- GaS, two-dimensional structure, +1.5% in-plane uniaxial strain perpendicular to the shortest lattice vector: DFT-PBE valence band maximum below the vacuum level 6.24 eV
- GaInN₂ [No. 156], biaxially strained by +1.5% in the (0001) plane: HSE06@PBE calculated E_g (direct) 1.446 eV [measured: In0.5Ga0.5N (alloy, wurtzite, P63mc): band gap 1.75 eV (film, 295 K, optical absorption)]
- GeBi₃SbTe₇ [No. 156]: optB88-vdW (remark: doubtful: it includes the strain energy of another functional's geometry) ΔE_f -0.18 eV/atom
- Ti₈C₅ [No. 166], biaxially strained by -0.5% in the (11-20) plane: r²SCAN+D3(BJ)-ATM volume 12.1 Å3/atom